1. In2ClBr (Amm2): r2SCAN meta-GGA calculated band gap 0.9 eV
2. NbTi$_2$Mo$_3$N$_6$ (P3m1), at a pressure of 2.5 GPa: r2SCAN meta-GGA calculated band gap 0.0 eV
3. layered hexagonal scandium nitride: GW (G0W0@LDA) calculated band gap 1.6 eV; vs expt.: ScN (Fm-3m): band gap 0.9 eV
4. Ta$_3$Cr$_3$N$_4$ (P4mm): LAK (remark: doubtful) calculated band gap 0.0 eV
5. In$_6$TeS$_2$Se$_3$, isolated sheet, both in-plane lattice constants changed by -1.2%: DFT-LDA calculated band gap 1.5 eV
6. TaV$_3$O$_8$ (Amm2), uniaxial strain ε = -0.5% along [010]: DFT (PBEsol) calculated band gap 0.0 eV
7. MnFe2PdNi12 (R-3m): DFT (PBE) calculated band gap 0.0 eV
8. indium monosulfide, isolated sheet: GLLB-SC calculated band gap 3.6 eV
9. TlAsS2 (R-3m): r²SCANh calculated band gap 0.8 eV; vs expt.: TlAsS2 (lorandite, P21/c): band gap 2.25 eV (single crystal, polarized optical spectroscopy)
10. La$_2$LuAlO$_6$ (C2/m), uniaxial ε_[001] = +1.6%, ε$_⊥$ = 0: HSE06@PBE calculated band gap 5.8 eV
11. HfZr$_2$SnO$_8$ (Amm2): HSE06@PBE calculated band gap 4.6 eV
12. Pb$_2$TiSnO$_6$ (Pmm2): DFT (PBE) calculated band gap 2.2 eV